With AM05, we obtain for rhombohedral indium aluminum arsenide (In₄AlAs₅) (space group R3m, no. 160) a V/N of 27.3 Å3/atom. Calculations on tetragonal calcium copper oxide (CaCuO₂) (space group P4/mmm, no. 123) with DFT-r2SCAN yield an E_form of -2.00 eV per atom. Calculations on rhombohedral Nd₂Ir₃Pt intermetallic (space group R3̄m, no. 166) with MS-B86bl yield an E_form of -0.71 eV per atom. Calculations on monoclinic Na₂SnZrSeS₃ (space group Pm, no. 6) with rSCAN (remark: doubtful: it includes the strain energy of another functional's geometry) yield a formation energy referenced to the P2/m phases of Na₂SnZrSe₄ and Na₂SnZrS₄ of 5.392 meV atom⁻¹. Calculations on orthorhombic PtNO₂F₆ (space group Cmmm, no. 65) with DFT (LDA) (remark: doubtful: the run may have ended in a false, metastable or unconverged electronic or spin state) yield a V/N of 11.2 Å3/atom. With SCAN, we obtain for PtCu2 (space group Fm-3m) a DOS within ~0.2 eV of EF of 0.404 states/eV per atom and a mean Fermi speed of 3.300 10⁵ m/s. With evGW0@PBEsol, we obtain for GeO2 (space group I4/m) a calculated min. direct gap of 5.592 eV. As measured, GeO2 (rutile, P42/mnm) has a band gap of 4.68 eV (10 K, optical absorption). With GW (G₀W₀@PBE), we obtain for β-Ga2O3 (space group C2/m) a calculated min. direct gap of 4.109 eV. Measurements on it find a smallest direct gap of 4.9 eV (β, ARPES).